{"compound": "intermetallic Pt8Cd", "space_group": "I4/mmm, #139", "method": "r²SCAN", "formation energy from the elements [eV/atom]": -0.1}
{"compound": "lutetium iron silicide LuFeSi", "space_group": "P-62m, #189", "method": "r²SCAN", "net spin moment [μB per atom]": 0.9}
{"compound": "intermetallic Co3CuInBi", "space_group": "P3m1, #156", "method": "vdW-DF-cx", "formation energy from the elements [eV/atom]": 0.4}
{"compound": "beryllium mercury sulfide BeHg3S4", "space_group": "P-43m, #215", "system": "at 1 GPa", "method": "WC", "calculated minimum direct band gap [eV]": 0.528}
{"compound": "intermetallic MgErIr4", "space_group": "F-43m, #216", "method": "r²SCAN", "mean density of states in a window of roughly ±0.2 eV centred on EF [states/eV per atom]": 0.890, "degree of spin polarisation around EF [%]": -4.62, "maximum atom-resolved spin moment [μ_B]": 2.877}
{"compound": "HfSrN2O8", "space_group": "P-3, #147", "method": "MGGAC", "remark": "doubtful", "conduction-band effective mass [m_e]": 3.13}
{"compound": "MgTl2Cl2I2", "space_group": "I4/mmm, #139", "system": "at 1.5 GPa", "method": "MACE-MPA-0 (machine-learned potential)", "VRH shear modulus G [GPa]": 10.39, "Hill-averaged Young's modulus [GPa]": 27.90, "C11 [GPa]": 49.31, "C12 [GPa]": 25.71, "C13 [GPa]": 17.35, "C33 [GPa]": 47.13}
{"compound": "tantalum molybdenum boride TaMo2B2", "space_group": "P4/mbm, #127", "system": "+2.4% biaxial strain in the (001) plane, other dimensions held", "method": "PET-OMat-S (machine-learned potential)", "strain energy [meV atom⁻¹]": 25.04, "mean in-plane normal stress in the tension-positive convention [GPa]": 13.07}
{"compound": "TaAg", "space_group": "P4/nmm", "method": "r²SCAN", "mean density of states in a window of roughly ±0.2 eV centred on EF [states/eV per atom]": 0.772, "average electron speed at the Fermi level [10⁵ m/s]": 4.355}
{"compound": "Ba3SrGe2O6", "space_group": "P-3m1", "method": "EV93", "calculated minimum direct band gap [eV]": 2.684}
{"compound": "intermetallic RhCu11", "space_group": "C2/m, #12", "method": "HSE06", "calculated band gap [eV]": 0.0}
{"compound": "HfGeS4", "space_group": "I41/a, #88", "method": "SevenNet-l3i5 (machine-learned potential)", "VRH shear modulus G [GPa]": 30.98, "Hill-averaged Young's modulus [GPa]": 83.73, "C11 [GPa]": 147.5, "C12 [GPa]": 72.31, "C13 [GPa]": 69.58, "C33 [GPa]": 128.7}
{"compound": "BaLi2SiO4", "space_group": "I-42m, #121", "system": "-1% biaxial strain in the (100) plane", "method": "r2SCAN+rVV10", "strain energy [meV atom⁻¹]": 1.312, "mean in-plane normal stress in the tension-positive convention [GPa]": -1.511}
{"compound": "B20 CoSi", "space_group": "P213", "measured": "Debye temperature 625 K (single crystal, from elastic constants, from measured low-temperature elastic constants)", "method": "PET-OMAD-S (machine-learned potential)", "speed of sound (longitudinal, polycrystalline) [km s⁻¹]": 7.506, "polycrystalline shear wave velocity [km s⁻¹]": 4.181, "Debye characteristic temperature from elastic data [K]": 632.3}
{"compound": "cesium sodium osmium oxide CsNaOsO4", "space_group": "I-4, #82", "system": "+2% uniaxial strain along [001]", "method": "B1WC", "calculated band gap [eV]": 2.3}
{"compound": "intermetallic LaAgPb", "space_group": "P63mc, #186", "method": "HSE06", "formation energy from the elements [eV/atom]": -0.6}
{"compound": "potassium lead chloride K2PbCl4", "space_group": "C2/m, #12", "method": "PBEsol", "polycrystalline shear wave velocity [km s⁻¹]": 1.587, "Debye characteristic temperature from elastic data [K]": 168.1}
{"compound": "magnesium ruthenium nickel carbide MgRuNi2C", "space_group": "P4/mmm, #123", "method": "MACE-MPA-0 (machine-learned potential)", "cell volume per atom [A^3/atom]": 12}
{"compound": "MoW3Se4Te4", "space_group": "Cm, #8", "system": "+2% uniaxial strain along [100]", "method": "MACE-MPA-0+D3(BJ) (machine-learned potential)", "cell volume per atom [A^3/atom]": 23}
{"compound": "intermetallic Co2PdPtNi5", "space_group": "P-1, #2", "system": "P-1 order with 100% unlike pairs", "method": "EAM (force field)", "polycrystalline shear wave velocity [km s⁻¹]": 2.382, "Debye characteristic temperature from elastic data [K]": 351.1}
{"compound": "YLu2TaO7", "space_group": "Cmcm", "system": "on the lattice of LaLu2TaO7", "method": "r²SCAN", "orientationally averaged effective hole mass (harmonic average) [m_e]": 1.564}
{"compound": "In4Ga3As4Sb3", "space_group": "R3m, #160", "system": "at 6 GPa", "method": "HSE06", "calculated minimum direct band gap [eV]": 0.933}
{"compound": "intermetallic FeTi2Ga2", "space_group": "P4/mbm, #127", "system": "-1.5% biaxial strain in the (001) plane", "method": "r²SCAN", "net spin moment [μB per atom]": 0.2}
{"compound": "intermetallic Fe4Ni3", "space_group": "I4/mmm, #139", "method": "PBEsol+DMFT", "largest persistent d-electron local moment in the paramagnet [μ_B]": 2.331, "largest instantaneous d-shell magnetic moment [μ_B]": 2.615}